Computed values

formula & space group & system & functional & remark & result & experiment \\
\hline
CCr₃N & Cmcm & - & r2SCAN meta-GGA & - & N(E) within ~0.4 eV of E_F 0.845 states/eV per atom & - \\
LaNiSi₂ & R-3m & - & HSE06 hybrid DFT & - & theoretical electronic band gap 0.00 eV & - \\
CNSi₂Ti₄ & P-3m1 & Al(Si), 1 in 8 & GGA-PBEsol & - & N(E) within ~0.4 eV of E_F 0.404 states/eV per atom & - \\
stannite Cu2CdGeSe4 & I-42m & - & HSE06 hybrid DFT & doubtful & theoretical widest DOS gap near the Fermi level E_F 0.849 eV & band gap = 1.2 eV (α, stannite type) \\
InPd₂Pu₂ (100) surface & P4/mbm & 11.1 Å film & GGA-PBEsol & not the ground state & electron work function 3.13 eV & - \\
Cl₄KTl (001) surface & I4₁/a & 3.8 Å film & PBEsol+D3(BJ) & - & electron affinity 4.34 eV & - \\
Cu₂Si₂U (100) surface & I4/mmm & 5.8 Å film & GGA-PBEsol & - & magnetization M 0.50 Bohr magnetons per atom & - \\
LiRhZn & Pm & - & GGA-PBEsol & - & N(E) within ~0.4 eV of E_F 0.613 states/eV per atom & - \\
AuSn & Pnma & - & PET-OMAD-S (machine-learned potential) & - & volume per atom 21.4 Å³/atom & AuSn (P63/mmc): volume = 22.35 Å³/atom (diffraction) \\
CdHgMg₄Se₈Zn₂ & Pm & - & MACE-MPA-0 (machine-learned potential) & - & Hill-averaged shear modulus G_H 17.35 GPa; VRH-averaged elastic modulus E 46.23 GPa; highest zone-center phonon frequency of the computed cell 300.4 cm-1; mixing energy relative to Mg₂HgZnSe₄ and Mg₂CdZnSe₄ in the R3m structure -0.143 meV per atom; Poisson's ratio ν_H in the Hill approximation 0.333; longitudinal sound speed in the polycrystalline material 3.925 km/s & - \\
PtCuTe4 & P2/m & Co substituting for Cu, 1 in 8 & HSE06 hybrid DFT & - & ΔE_sub -0.44 eV & - \\
Zr4TaNb3N8 & Amm2 & C substituting for N (next to 3 Nb, 1 Ta and 2 Zr), 1 in 16 & r2SCAN meta-GGA & - & N(E) within ~0.4 eV of E_F 0.391 states/eV per atom & - \\
MgAg6Al & P4/mmm & Cd substituting for Al, 1 in 4 & PET-OMat-S (machine-learned potential) & - & ΔE_sub 0.05 eV & - \\
IrLa₂Pd & P2₁/m & - & PET-MAD-S 1.6 (machine-learned potential) & - & volume per atom 24.1 Å³/atom & - \\
Ba₂Cu₄Zn₅ (001) surface & C2/m & 12.4 Å film & PET-OMat-S (machine-learned potential) & - & specific surface energy 0.61 J/m² & - \\
Ge₂Si₅Sn & P3m1 & - & HSE06 hybrid DFT & - & N(E) within ~0.4 eV of E_F 0.066 states/eV per atom & - \\
AlGaLaZn₂ (100) surface & Imm2 & 10.5 Å film & HSE06 hybrid DFT & - & theoretical electronic band gap 0.00 eV & - \\
Mo₅Sc & Cmmm & - & r2SCAN meta-GGA & - & unit-cell parameter a 4.460 Å; b lattice parameter 9.673 Å; cell length c 4.507 Å & - \\
rock-salt CNb & Fm-3m & La(Nb), 1 in 27 & HSE06 hybrid DFT & - & N(E) within ~0.4 eV of E_F 0.285 states/eV per atom & - \\
Co₂Ge₄Ni₂TiZr₃ & Pm & - & PET-OMat-S (machine-learned potential) & - & formation energy per atom -0.71 eV/atom & - \\
Al₂CuRu & Fm-3m & Cd(Al), 1 in 16 & HSE06 hybrid DFT & - & N(E) within ~0.4 eV of E_F 0.335 states/eV per atom & - \\
SiSn & P4₃22 & - & LAK & - & theoretical electronic band gap 0.49 eV & - \\
CaO₃Ti (10-11) surface & R-3 & 4.4 Å film & r²SCAN+rVV10 & - & electron affinity 1.23 eV & - \\
TaW4 & I4/m & (100) surface, 7.1 Å film & HSE06 hybrid DFT & - & theoretical electronic band gap 0.00 eV & - \\
Ag₄Sc & I4/m & Pb(Ag), 25% Pb & r2SCAN meta-GGA & - & cell length c 4.900 Å; mean dopant–neighbour distance over the 12 closest atoms 3.132 Å; per-atom volume change ΔV/V_0 13.24 % & - \\
Sc3Ru2PdIn3 & P-62m & (10-10) surface, 13.2 Å film & HSE06 hybrid DFT & doubtful: it includes the strain energy of another functional's geometry & specific surface energy 1.39 J/m² & - \\
InLa₃Ru (10-10) surface & P6₃/mmc & 13.0 Å film & BLYP & - & electron work function 1.92 eV & - \\
Ga3AlPSb3 & P3m1 & (11-20) surface, 4.2 Å film & GGA-PBEsol & - & E_vac − E_VBM 5.27 eV & - \\
MgFeRh4Al2 & P4/mmm & Zn substituting for Al (site 1 of 2), 1 in 8 & MACE-MPA-0 (machine-learned potential) & - & ΔE_sub 1.47 eV & - \\
Cu₂O₈Pd₃ & Imm2 & - & r2SCAN meta-GGA & doubtful: the cells may differ in a second way, such as a distortion that only some of them made, so their differences needn't come from the stated change & incompressibility 118 GPa & - \\
Ca₄Po₃Te & Pm-3m & - & GAM & - & volume per atom 36.8 Å³/atom & - \\
Cs₄Re₆Se₁₃ & C2/c & W(Re) (site 2 of 3), 1 in 12 & PET-OMat-S (machine-learned potential) & - & ΔE_sub -0.29 eV & - \\